At the r2SCAN, Reuss's bound at 300 K level, ilmenite-type TiMnO₃ shows a B_R (300 K, r2SCAN) of 167.4 GPa. When it is measured, the bulk modulus is 170 GPa. At the r2SCAN, Reuss's bound at 300 K level, CrB-type NbB shows a B_R (300 K, r2SCAN) of 264.1 GPa. According to r2SCAN, Reuss's bound at 300 K, PtSr₄O₆ (space group R-3c) has a B_R (300 K, r2SCAN) of 98.8 GPa. At the r2SCAN+rVV10, Reuss's bound at 300 K level, Y₂SbSe (space group Pmmn) shows a B_R (300 K, r2SCAN) of 70.6 GPa. At the r2SCAN, Reuss's bound at 300 K level, SrPtSi3 (space group I4mm) shows a B_R (300 K, r2SCAN) of 100.6 GPa. At the r2SCAN, Reuss's bound at 300 K level, Y3Ni6Ge2 (space group Im-3m) shows a B_R (300 K, r2SCAN) of 114.4 GPa. According to r2SCAN, Reuss's bound at 300 K, HoNaGeO₄ (space group Pnma) has a B_R (300 K, r2SCAN) of 95.6 GPa. According to r2SCAN+rVV10, Reuss's bound at 300 K, verneite (Al₂Ca₃Na₂F₁₄) has a B_R (300 K, r2SCAN) of 60.0 GPa.